First-principles data

Formula  Space group  expt.  Theory  Volume [Å³/atom]
Li6Hf2TiN6  P31m  -  r2SCAN meta-GGA  9.6
K₁₅Sc₇Ir₈O₃₀  #12  -  HSE06 hybrid DFT  13.2
CrRu₁₂Ge₁₀As  #143  -  r2SCAN meta-GGA  14.3
Ca₁₆Ir  #229  -  r2SCAN meta-GGA  41.1
CdBeSe2  I-42d  -  r2SCAN+rVV10  21.9
indium(I) iodide (InI)  #225  InI (Cmcm): volume = 37.35 Å³/atom (diffraction)  HSE06 hybrid DFT  43.7
Ba₄LaIn₂SnO₁₀  #123  -  r2SCAN meta-GGA  16.8
Cu₁₁As  #123  -  r2SCAN meta-GGA  11.9
K₃Mn₂Si₂O₈  #81  -  r2SCAN+U  15.0
Si5As6O25  R3  -  r2SCAN meta-GGA  13.3
Ti₂ZnSb₃  #42  -  r2SCAN meta-GGA  21.0
YRh₂  #227  volume = 17.49 Å³/atom (diffraction)  r2SCAN meta-GGA  17.6
Ba7CuNb16O48  P1  -  r2SCANh  13.9
silica (SiO₂)  #12  volume = 19.52 Å³/atom (340 K, diffraction)  BEEF-vdW  17.1
SmMgGe  #129  -  r2SCAN meta-GGA  23.0
RbSm₂CuS₄  #63  volume = 24.17 Å³/atom (diffraction)  r2SCAN meta-GGA  24.6
bismuth oxyfluoride (BiOF)  #62  BiOF (P4/nmm): volume = 14.66 Å³/atom (diffraction)  r2SCAN+D4  15.9
Rb₃₁SrLaTi₇O₃₂  #1  -  r2SCANh  21.8
GaAlO₃  #15  -  HSE06 hybrid DFT  9.8
Mn3InC  Pm-3m  -  r2SCAN meta-GGA  13.6
SrPbMo₂O₈  #82  -  r2SCAN+rVV10  14.5
FrLi2Al6Sb3Te6  P-4m2  -  r2SCAN+D4  31.2
CsGdCo₄Si₄  #123  -  r2SCAN meta-GGA  18.3
LiZnSnSbO₆  #146  -  r2SCAN+rVV10  10.7